DFT results

In the lab, TaPt3 (Pmmn) shows a volume of 15.39 Å³/atom (diffraction). When TaPt<sub>3</sub> intermetallic (No. 221) is calculated with r²SCAN, the volume is 15.7 Å³ per atom. When Mg8Fe2O11 (P-3m1) is calculated with r²SCAN, the volume is 10.0 Å³ per atom.